Computed values

1. cubic Hf3TiO8 (P-43m, #215): PBE cell parameter a 5.069 Å, D_calc 9.068 g/cm3, mean nearest-neighbour distance 2.004 Å
2. tetragonal CsPbI2Br (P4/mmm, #123), under 2 GPa: PBEsol cell parameter a 6.093 Å, unit-cell edge length c 5.678 Å, D_calc 5.307 g/cm3, mean nearest-neighbour distance 3.187 Å, d_min(Pb–first shell) 2.839 Å, maximum distance from Pb to its first-shell neighbors 3.047 Å
3. Ga2Al2PSb3 (Pm): PBEsol cell parameter a 6.932 Å, lattice parameter b 4.211 Å, unit-cell edge length c 7.297 Å, D_calc 4.597 g/cm3, mean nearest-neighbour distance 2.519 Å, angle β between the conventional lattice vectors a and c 90.07 degrees
4. tetragonal scheelite NaO4I: PBE cell parameter a 5.433 Å, unit-cell edge length c 12.21 Å, D_calc 3.943 g/cm3, mean nearest-neighbour distance 1.932 Å [observed: a = 5.337, c = 11.947 Å (scheelite type, single crystal, X-ray diffraction), density 4.174 g/cm³ (H0_4, tetragonal)]
5. hexagonal Hf5CuSn3 (P63/mcm, #193), under biaxial strain of +1% in the (0001) plane: PBEsol cell parameter a 8.570 Å, unit-cell edge length c 5.721 Å, D_calc 11.98 g/cm3, mean nearest-neighbour distance 2.797 Å, d_min(Sn–first shell) 2.933 Å, maximum distance from Sn to its first-shell neighbors 3.614 Å [observed: unstrained Hf5CuSn3 (P63/mcm): a = 8.51 Å (X-ray powder diffraction)]
6. orthorhombic SrMn4AlO7 (Cmc21, #36): PBE+U cell parameter a 5.993 Å, lattice parameter b 11.84 Å, unit-cell edge length c 9.820 Å
7. orthorhombic Sr2RhO2S2 (Imm2, #44), under biaxial strain of +3% in the (001) plane: PBE cell parameter a 4.139 Å, lattice parameter b 4.677 Å, unit-cell edge length c 14.07 Å, D_calc 4.562 g/cm3, mean nearest-neighbour distance 2.293 Å, d_min(Sr–first shell) 2.367 Å
8. trigonal Ga6SbAs5 (P3m1, #156), under biaxial strain of +3% in the (11-20) plane: PBEsol cell parameter a 4.138 Å, unit-cell edge length c 20.72 Å, D_calc 5.065 g/cm3, mean nearest-neighbour distance 2.509 Å, d_min(Sb–first shell) 2.596 Å, maximum distance from Sb to its first-shell neighbors 2.719 Å
9. orthorhombic CsRbPdIBr5 (Imm2, #44): r2SCAN cell parameter a 7.668 Å, lattice parameter b 7.759 Å, unit-cell edge length c 10.52 Å, D_calc 4.516 g/cm3, mean nearest-neighbour distance 2.807 Å, d_min(Br–first shell) 2.497 Å
10. monoclinic Sn3GeO4 (Cm, #8), uniaxial [001] strain of +1%: rev-vdW-DF2 cell parameter a 5.353 Å, lattice parameter b 5.353 Å, unit-cell edge length c 9.555 Å, D_calc 5.976 g/cm3, mean nearest-neighbour distance 2.187 Å, d_min(O–first shell) 2.115 Å
11. rhombohedral InGa2P3 (R3, #146), under 3 GPa: PBE cell parameter a 6.814 Å, unit-cell edge length c 19.47 Å, D_calc 4.418 g/cm3, mean nearest-neighbour distance 2.382 Å, d_min(Ga–first shell) 2.330 Å, maximum distance from Ga to its first-shell neighbors 2.407 Å
12. monoclinic Sr2Mn3Au6 (C2/c, #15): PBE cell parameter a 14.89 Å, lattice parameter b 8.539 Å, unit-cell edge length c 8.826 Å, angle β between the conventional lattice vectors a and c 123.7 degrees
13. rhombohedral KYS2 (R-3m, #166), under biaxial strain of -1.5% in the (0001) plane: PBE cell parameter a 3.992 Å, unit-cell edge length c 22.29 Å, D_calc 3.112 g/cm3, mean nearest-neighbour distance 2.863 Å, d_min(S–first shell) 2.754 Å, maximum distance from S to its first-shell neighbors 2.754 Å [observed: unstrained KYS2 (α-NaFeO2 type, R-3m): a = 4.022 Å (X-ray diffraction)]
14. monoclinic AgAu3Cu2Sn2 (Pm, #6): PBE cell parameter a 5.509 Å, lattice parameter b 4.253 Å, unit-cell edge length c 6.527 Å, D_calc 11.80 g/cm3, mean nearest-neighbour distance 2.718 Å, angle β between the conventional lattice vectors a and c 101.8 degrees
15. cubic Nb6Mn16Ge7 (Fm-3m, #225): PBE cell parameter a 11.59 Å
16. monoclinic KBiZr2O6 (C2/m, #12), under biaxial strain of +1.5% in the (010) plane: PBE cell parameter a 12.07 Å, lattice parameter b 5.735 Å, unit-cell edge length c 6.030 Å, D_calc 4.580 g/cm3, mean nearest-neighbour distance 2.124 Å, d_min(O–first shell) 1.918 Å
17. cubic Cu (Fm-3m, #225): PBEsol cell parameter a 3.557 Å, D_calc 9.377 g/cm3, mean nearest-neighbour distance 2.515 Å [observed: a = 3.61 Å (cubic), density 8.96 g/cm³ (fc cubic, 293 K)]
18. monoclinic Pt2Ni2GeSi3 (Pm, #6), under biaxial strain of -1.6% in the (100) plane: PBE cell parameter a 5.468 Å, lattice parameter b 3.475 Å, unit-cell edge length c 5.885 Å, D_calc 9.867 g/cm3, mean nearest-neighbour distance 2.362 Å, d_min(Ni–first shell) 2.296 Å
19. WMoO6 (Pmm2), at 10 GPa: PBE cell parameter a 3.745 Å, lattice parameter b 7.441 Å, unit-cell edge length c 3.883 Å, D_calc 5.768 g/cm3, mean nearest-neighbour distance 1.814 Å, d_min(W–first shell) 1.772 Å
20. YScAlN3 (P3m1): PBE cell parameter a 3.209 Å, unit-cell edge length c 7.776 Å, D_calc 4.858 g/cm3, mean nearest-neighbour distance 2.230 Å
21. monoclinic BeCd2ZnSe4 (Pm, #6), under biaxial strain of -0.75% in the (100) plane: PBE cell parameter a 6.858 Å, lattice parameter b 4.058 Å, unit-cell edge length c 7.034 Å, D_calc 5.218 g/cm3, mean nearest-neighbour distance 2.412 Å, d_min(Cd–first shell) 2.601 Å
22. Pb3Sn2O7 (I4/mmm): PBEsol cell parameter a 4.080 Å, unit-cell edge length c 20.80 Å, D_calc 9.315 g/cm3, mean nearest-neighbour distance 2.170 Å, d_min(O–first shell) 2.040 Å, maximum distance from O to its first-shell neighbors 2.062 Å
23. trigonal AlBN2 (P3m1, #156), under biaxial strain of -3% in the (0001) plane: PBE cell parameter a 2.774 Å, unit-cell edge length c 9.471 Å, D_calc 3.462 g/cm3, mean nearest-neighbour distance 1.650 Å, d_min(N–first shell) 1.524 Å, maximum distance from N to its first-shell neighbors 1.900 Å
24. monoclinic Ge2BiSbTe5 (Cm, #8), under biaxial strain of +2% in the (010) plane: PBE cell parameter a 14.06 Å, lattice parameter b 6.152 Å, unit-cell edge length c 9.924 Å, D_calc 5.988 g/cm3, mean nearest-neighbour distance 2.846 Å, d_min(Te–first shell) 2.722 Å
25. monoclinic Sm2Mn13Ni4C2 (C2/m, #12): PBE cell parameter a 9.640 Å, lattice parameter b 8.575 Å, unit-cell edge length c 6.508 Å, angle β between the conventional lattice vectors a and c 97.90 degrees
26. tetragonal MgZn4O5 (I-4m2, #119), under biaxial strain of +1% in the (110) plane: PBEsol cell parameter a 3.226 Å, unit-cell edge length c 22.86 Å, D_calc 5.106 g/cm3, mean nearest-neighbour distance 1.975 Å, d_min(O–first shell) 1.969 Å, maximum distance from O to its first-shell neighbors 1.982 Å
27. hexagonal Cd3In2Ge3C2 (P-6m2, #187), under 3 GPa: r2SCAN cell parameter a 3.849 Å, unit-cell edge length c 15.57 Å, D_calc 6.722 g/cm3, mean nearest-neighbour distance 2.267 Å, average distance from the In site to its 3 nearest neighbors 2.778 Å
28. cubic Co2SiO4 (Fd-3m, #227): PBE cell parameter a 8.164 Å, D_calc 5.125 g/cm3, mean nearest-neighbour distance 1.788 Å, d_min(Si–first shell) 1.661 Å, maximum distance from Si to its first-shell neighbors 1.661 Å [observed: a = 8.137 Å (spinel), density 5.17 g/cm³ (spinel)]
29. Hg4MnB2O6 (Pnnm): PBE+U cell parameter a 10.94 Å, lattice parameter b 11.70 Å, unit-cell edge length c 3.285 Å
30. tetragonal Co10B4CTe (I422, #97): PBE cell parameter a 5.363 Å, unit-cell edge length c 10.44 Å, D_calc 8.537 g/cm3, mean nearest-neighbour distance 2.037 Å, d_min(C–first shell) 2.092 Å, maximum distance from C to its first-shell neighbors 2.092 Å
31. Cd2Zn3S3Se2 (R3m): r2SCAN cell parameter a 4.018 Å, unit-cell edge length c 49.60 Å, D_calc 4.849 g/cm3, mean nearest-neighbour distance 2.390 Å, d_min(Cd–first shell) 2.514 Å, maximum distance from Cd to its first-shell neighbors 2.643 Å
32. monoclinic InGa2AlO6 (Cm, #8), under biaxial strain of -0.8% in the (001) plane: PBEsol cell parameter a 12.43 Å, lattice parameter b 3.085 Å, unit-cell edge length c 5.934 Å, D_calc 5.648 g/cm3, mean nearest-neighbour distance 1.854 Å, d_min(Al–first shell) 1.764 Å